{"formula": "SrBi2O6", "sg": "P-31m", "case": "at 2.5 GPa", "xc": "PET-OMAD-S (machine-learned potential)", "V/N [Å³/atom]": 15.4, "experiment": "SrBi2O6 (P-31m) at ambient pressure: volume 15.77 Å³/atom (diffraction)"}
{"formula": "ordered Cd₀.₃₇₅Zn₀.₆₂₅Te", "sg": "R3m", "case": "P = 1.5 GPa", "xc": "PET-OMAD-S+D3(BJ) (machine-learned potential)", "V/N [Å³/atom]": 28.3}
{"formula": "BiZr₂Y₂Sb", "sg": "Cmmm", "xc": "SevenNet-0 (machine-learned potential)", "V/N [Å³/atom]": 26.2}
{"formula": "ordered CdS₀.₆Te₀.₄", "sg": "Imm2", "case": "(010) in-plane biaxial strain of +0.75%", "xc": "DFT-HSE06", "V/N [Å³/atom]": 29.3}
{"formula": "HfTa5C3Ge3", "sg": "P3m1", "xc": "DFT-r2SCAN", "V/N [Å³/atom]": 17.2}
{"formula": "akimotoite (MgSiO3)", "sg": "R-3", "case": "-3% uniaxial strain along [1-100]", "xc": "rigid-ion Morse (force field)", "V/N [Å³/atom]": 9.2, "experiment": "unstrained MgSiO3 (R-3): volume 8.75 Å³/atom (diffraction)"}
{"formula": "ZnRuY₂C", "sg": "P4/mmm", "case": "(100) in-plane biaxial strain of -2%", "xc": "optPBE-vdW", "V/N [Å³/atom]": 18.6}
{"formula": "Mo₃S₄Se₂", "sg": "Cm", "case": "P = 2 GPa", "xc": "GFN1-xTB (tight binding)", "remark": "doubtful: it relaxed to a cell whose proportions differ from the given one's by over 8%", "V/N [Å³/atom]": 17.7}
{"formula": "RhUP₂", "sg": "P4/nmm", "xc": "PET-OMat-S (machine-learned potential)", "V/N [Å³/atom]": 16.7}
{"formula": "MoVF₆", "sg": "P4/mmm", "case": "ordered P4/mmm structure with 67% unlike-atom pairs", "xc": "CHGNet 0.3.0 (machine-learned potential)", "V/N [Å³/atom]": 16.9}
{"formula": "ordered In₀.₆Sc₀.₄N", "sg": "C2/m", "case": "under uniaxial strain of +1% in the [001] direction", "xc": "DFT-PBEsol", "V/N [Å³/atom]": 12.1}
{"formula": "PdNiTa", "sg": "Pmmn", "xc": "DFT-PBEsol", "V/N [Å³/atom]": 14.2}
{"formula": "WTiSSe3", "sg": "C2/m", "xc": "rev-vdW-DF2", "V/N [Å³/atom]": 20.6}
{"formula": "CoCr₂B₂", "sg": "Immm", "xc": "DFT-PBEsol", "V/N [Å³/atom]": 8.6}
{"formula": "CrWO₆", "sg": "P4/nmm", "xc": "DFT-PBEsol", "V/N [Å³/atom]": 13.9}
{"formula": "W4PtGaS8", "sg": "F-43m", "xc": "PET-OMat-S (machine-learned potential)", "V/N [Å³/atom]": 18.6}
{"formula": "Cs6H2ClF3", "sg": "Cm", "xc": "SevenNet-0 (machine-learned potential)", "V/N [Å³/atom]": 34.0}
{"formula": "CsScSe₂O₈", "sg": "P3̄m1", "xc": "DFT-HSE06", "V/N [Å³/atom]": 19.4}
{"formula": "SnSr₂S₃", "sg": "C2/m", "xc": "DFT-r2SCAN", "V/N [Å³/atom]": 26.9}
{"formula": "ZnSnBi2", "sg": "Pmmn", "case": "-2% uniaxial strain along [001]", "xc": "DFT-PBEsol", "V/N [Å³/atom]": 26.5}
{"formula": "ordered In₀.₈Al₀.₂As₀.₂Sb₀.₈", "sg": "R3m", "case": "(0001) in-plane biaxial strain of -1%", "xc": "DFT-r2SCAN", "V/N [Å³/atom]": 32.2}
{"formula": "GaTi₄C₃", "sg": "P6₃/mmc", "case": "(0001) in-plane biaxial strain of -1%", "xc": "PET-OMAD-S (machine-learned potential)", "V/N [Å³/atom]": 11.5}
{"formula": "RuCoNi2Si8", "sg": "R-3m", "case": "at 12 GPa", "xc": "DFT-r2SCAN", "V/N [Å³/atom]": 12.5}
{"formula": "CdPb₃Te₄", "sg": "R3̄m", "xc": "PET-MAD-S 1.6 (machine-learned potential)", "V/N [Å³/atom]": 33.3}
{"formula": "Sc2Ru4GaSn", "sg": "P4/mmm", "xc": "PET-MAD-S 1.6 (machine-learned potential)", "V/N [Å³/atom]": 15.5}
{"formula": "B₃AlNP₃", "sg": "Amm2", "xc": "DFT-PBEsol", "V/N [Å³/atom]": 11.7}
{"formula": "PtSnTiS₆", "sg": "R3", "xc": "rev-vdW-DF2", "V/N [Å³/atom]": 20.7}
{"formula": "tantalum heminitride (Ta₂N)", "sg": "P3̄1m", "case": "(0001) in-plane biaxial strain of -1.5%", "xc": "DFT-r2SCAN", "V/N [Å³/atom]": 13.1}
{"formula": "Ru3ZnSi2", "sg": "P4/mmm", "case": "at 3 GPa", "xc": "DFT-PBEsol", "V/N [Å³/atom]": 12.5}
{"formula": "Cu₄MgCaSr₂Sb₄", "sg": "C2/m", "case": "(001) in-plane biaxial strain of +1%", "xc": "DFT-r2SCAN", "V/N [Å³/atom]": 24.1}
{"formula": "Ni₃Pd₃Fe₂", "sg": "Pm", "xc": "DFT-PBEsol", "V/N [Å³/atom]": 12.3}
{"formula": "AlRh₃Gd₂", "sg": "R3̄m", "xc": "DFT-HSE06", "V/N [Å³/atom]": 18.0}